{"compound": "Ta2Ga2C", "space_group": "P63/mmc", "system": "(10-10) surface", "method": "r2SCAN+rVV10", "work function [eV]": 4.2}
{"compound": "HoGa3", "space_group": "Pm-3m", "system": "(111) surface", "method": "DFT (r2SCAN)", "work function [eV]": 4.1}
{"compound": "CaB6", "space_group": "Pm-3m", "system": "(111) surface", "observed": "CaB6 (Pm-3m): work function = 2.86 eV (thermionic emission)", "method": "r2SCAN+rVV10", "work function [eV]": 4.7}
{"compound": "(120) Mn₃B surface", "space_group": "#86", "method": "DFT (r2SCAN)", "work function [eV]": 4.2}
{"compound": "SrNi7Al8", "space_group": "P4/mmm", "system": "(001) surface, no spin", "method": "DFT (r2SCAN)", "work function [eV]": 2.1}
{"compound": "(101̄0) TaC surface", "space_group": "#194", "observed": "TaC (Fm-3m): work function = 4.38 eV", "method": "DFT (r2SCAN)", "work function [eV]": 3.9}
{"compound": "(112) BiPt₄Pd₅ surface", "space_group": "#139", "method": "DFT (r2SCAN)", "work function [eV]": 4.8}
{"compound": "(001) CrTbSi surface", "space_group": "#129", "method": "DFT (PBEsol)", "work function [eV]": 2.8}
{"compound": "(011) Ni₃Na₂Ge₅ surface", "space_group": "#72", "system": "spin-restricted", "method": "r2SCAN+rVV10", "work function [eV]": 4.0}
{"compound": "(130) Cu₃Se₂S surface", "space_group": "#63", "method": "DFT (r2SCAN)", "work function [eV]": 5.4}
{"compound": "(0001) W₃N₄ surface", "space_group": "#166", "method": "r2SCAN+rVV10", "work function [eV]": 7.4}
{"compound": "(201) IrRhP surface", "space_group": "#129", "method": "DFT (r2SCAN)", "work function [eV]": 4.8}
{"compound": "Sc2Pt", "space_group": "Pnma", "system": "(010) surface", "method": "DFT (r2SCAN)", "work function [eV]": 3.5}
{"compound": "(111) AlGaHf₂ surface", "space_group": "#123", "method": "DFT (r2SCAN)", "work function [eV]": 4.2}
{"compound": "(321̄) Ta₅Na₂N₈ surface", "space_group": "#13", "method": "DFT (r2SCAN)", "work function [eV]": 2.8}
{"compound": "(0001) AcLaB₄C₂ surface", "space_group": "#166", "method": "DFT (r2SCAN)", "work function [eV]": 2.4}
{"compound": "(112̄2) Cu₂Y surface", "space_group": "#191", "method": "DFT (r2SCAN)", "work function [eV]": 3.5}
{"compound": "(201̄) Sr₄ON₂ surface", "space_group": "#10", "method": "DFT (r2SCAN)", "work function [eV]": 2.0}
{"compound": "(331) L21 AlCuAu₂ surface", "method": "DFT (PBEsol)", "work function [eV]": 4.8}
{"compound": "(0001) Bi₄Y₅K₄Se₂ surface", "space_group": "#164", "method": "r2SCAN+rVV10", "work function [eV]": 2.5}
{"compound": "V3Ni", "space_group": "Pm-3n", "system": "(111) surface", "method": "DFT (r2SCAN)", "work function [eV]": 4.0}
{"compound": "(112) AlPt₈PdCo₄Fe₂ surface", "space_group": "#123", "method": "DFT (r2SCAN)", "work function [eV]": 4.8}
{"compound": "Zr2Fe3Pd", "space_group": "R-3m", "system": "(01-15) surface", "method": "DFT (r2SCAN)", "work function [eV]": 3.9}
{"compound": "Ta2ZnC", "space_group": "P-3m1", "system": "(0001) surface", "method": "DFT (PBEsol)", "work function [eV]": 4.3}